Task: estimate the r2SCAN+D3(BJ) result for HfSn4S4Se6 in P3m1, No. 156 (remark: doubtful: two programs disagree under rev-vdW-DF2).
Answer: theoretical electronic band gap 0.85 eV

Task: estimate the r2SCAN+D3(BJ) result for Hf4ZrTiS2Se10 in P1, No. 1.
Answer: theoretical electronic band gap 0.51 eV

Q: What does DFT (LDA) give for NaAuSe in P63/mmc, No. 194?
A: The theoretical electronic band gap is 0.00 eV.

Task: estimate the MVS result for Bi2SbGaSe6 in R3m, No. 160.
Answer: theoretical electronic band gap 0.57 eV

Q: What does WC give for ZrNb3WN5 in Imm2, No. 44?
A: The theoretical electronic band gap is 0.00 eV.

Q: What does PBEsol+D3(BJ) give for InOBr in Pmmn (on the lattice of TlOBr)?
A: The theoretical electronic band gap is 1.90 eV.

In the lab, Co3Si (phase not stated) shows a band gap of 0 eV (metallic, no gap).
Q: What does WC give for Co3Si in P63/mmc?
A: The theoretical electronic band gap is 0.00 eV.

Q: What does hybrid DFT (HSE06) give for KGaC2O6 in R-3, No. 148?
A: The theoretical electronic band gap is 5.87 eV.

Q: What does WC give for InGa3P2Sb2 in Cmm2, No. 35 (Cmm2 ordering)?
A: The theoretical electronic band gap is 0.00 eV.

Task: estimate the BEEF-vdW result for W3TaB4 in Amm2, No. 38.
Answer: theoretical electronic band gap 0.00 eV

Task: estimate the hybrid DFT (HSE06) result for Zr5In3 in Cmmm, No. 65.
Answer: theoretical electronic band gap 0.00 eV

Task: estimate the DFT (LDA) result for ordered TiSe1.2Te0.8 in P-3m1, No. 164.
Answer: theoretical electronic band gap 0.00 eV

Q: What does MS-B86bl give for Ga3Al2N4P in R3m, No. 160 (uniaxial [0001] strain of +1.2%)?
A: The theoretical electronic band gap is 0.00 eV.

As measured, NaBiS2 (alloy, Fm-3m) has a band gap of 1.4 eV (nanostructure, optical absorption).
Q: What does BLYP give for NaBiS2 in I41/amd, No. 141?
A: The theoretical electronic band gap is 0.88 eV.

In experiments on Ga2O3 (beta (monoclinic), C2/m), the band gap is 4.7 eV (XPS O 1s energy loss).
Task: estimate the DD-RSH-CAM result for Ga2O3 in Pnma.
Answer: theoretical electronic band gap 5.23 eV

Task: estimate the DFT (PBEsol) result for YRu2Cd3 in P6/mmm, No. 191 (P = 10 GPa).
Answer: theoretical electronic band gap 0.00 eV

Q: What does DFT (LDA) give for an isolated sheet of ScGeBiTe4 (in-plane εxx = εyy = +1%)?
A: The theoretical electronic band gap is 0.83 eV.

Task: estimate the r2SCAN+rVV10 result for C24H18N6 in P-1.
Answer: theoretical electronic band gap 0.24 eV

Q: What does DFT (LDA) give for Ti2Nb3Ru5 in P4/mmm, No. 123 ([001], [110] shear strain component = +4.5%)?
A: The theoretical electronic band gap is 0.00 eV.

Task: estimate the DFT (PBEsol) result for Ag4Mg5Tl in P4/mmm, No. 123 (ε_biax = +4.5% in the (001) plane).
Answer: theoretical electronic band gap 0.00 eV

Q: What does DFT (LDA) give for Ca2CdPt4Ge3 in P-4m2, No. 115?
A: The theoretical electronic band gap is 0.00 eV.

Task: estimate the LAK result for In3BP4 in Amm2.
Answer: theoretical electronic band gap 0.60 eV

Task: estimate the PBE0 result for Mg3In2P4 in C2/c, No. 15 (P = 6 GPa).
Answer: theoretical electronic band gap 2.24 eV

Task: estimate the HSE06+D3 result for AuS2Br in C2221, No. 20.
Answer: theoretical electronic band gap 1.65 eV